* MgAu (space group R-3m): DFT (PBEsol) volume per atom 17 Å^3/atom [measured: MgAu (Pm-3m): volume = 17.48 Å³/atom (diffraction)]
* Pd$_{5}$Pt$_{3}$Se$_{8}$ (space group P1): PET-OMat-S (machine-learned potential) volume per atom 20 Å^3/atom
* β-Sn-type InSb: DFT-LDA volume per atom 27 Å^3/atom [measured: InSb (F-43m): volume = 33.98 Å³/atom (diffraction)]
* AlSi$_{2}$SnY$_{2}$ (space group P$\bar{1}$): r2SCAN meta-GGA N(E) within ~0.4 eV of E$_{F}$ 0.361 states/eV per atom